First-principles data

## InNbC2 [P63mc]
DFT-PBEsol results
remark: without LO-TO splitting
highest Γ-point phonon frequency: 834 cm⁻¹

## trigonal ordered Sn0.25Ge0.625Si0.125 [P3m1, #156], +3.6% [0001]/[11-20] shear strain
MACE-MPA-0 (machine-learned potential) results
total energy per atom referenced to zero strain: 2.761 meV/atom
σ_shear: 0.950 GPa

## trigonal ZrHf2O6 [P-3m1, #164]
HSE06@PBE results
theoretical electronic band gap: 5.53 eV

## rhombohedral AuNaBr2 [R-3m, #166]
DFT-PBEsol results
volume: 24.4 Å³/atom

## TaN [P63mc]
DFT-r2SCAN results
formation energy: -0.90 eV/atom
measured: TaN (phase not stated): formation enthalpy = -252.3 kJ/mol (298 K)

## tetragonal Al2CoNb [P4/mmm, #123], alternating spin-up and spin-down (100) planes
DFT-PBEsol results
volume: 14.1 Å³/atom

## rhombohedral AlGa2InO6 [R3, #146], uniaxial strain ε = -1.5% along [1-100]
DFT-PBE results
lattice parameter c: 13.87 Å
ρ: 5.995 g/cc
average nearest-neighbor distance ⟨dNN⟩: 1.948 Å
shortest Al–neighbor distance in the first coordination shell: 1.916 Å
longest Al bond length in the first coordination shell: 1.968 Å
average strain perpendicular to the loading direction: 0.478 %

## L10 PtCo [P4/mmm, #123], spin-unpolarized
AM05 results
electronic DOS in a window of about ±0.4 eV centered on the Fermi energy: 2.072 states/eV per atom

## cubic Pb2NaSe6I [Fm-3m, #225]
SevenNet-0 (machine-learned potential) results
formation energy: 0.20 eV/atom

## hexagonal TiSiC2 [P63mc, #186]
PET-OMAD-S (machine-learned potential) results
lowest zone-center optical phonon frequency (negative if imaginary): 100.0 cm⁻¹

## 3C-SiC [F-43m], +3% biaxial strain in the (111) plane
GFN1-xTB (tight binding) results
volume: 11.8 Å³/atom
measured: unstrained SiC (F-43m): volume = 10.35 Å³/atom (diffraction)

## monoclinic Al4GaInN6 [Cm, #8]
mBJ results
theoretical lowest direct band-gap energy E_dir: 3.078 eV

## SrBi2Se4, sheet
PBE+SOC results
conduction band minimum below the vacuum level: 5.21 eV

## hexagonal Zr2Hf2CN3 [P-6m2, #187], lattice parameters set to Hf2Mo2CN3 values
DFT-PBE results
theoretical electronic band gap: 0.00 eV

## MgZnO2 [Pmn21], +1.5% uniaxial strain along [001]
DFT-PBE results
longest Zn bond length in the first coordination shell: 2.024 Å
average strain perpendicular to the loading direction: -0.446 %

## monoclinic AlGaO3 [Cm, #8], under an applied pressure of 6 GPa
DFT-PBEsol results
longest Ga bond length in the first coordination shell: 2.056 Å
volume change: -3.103 %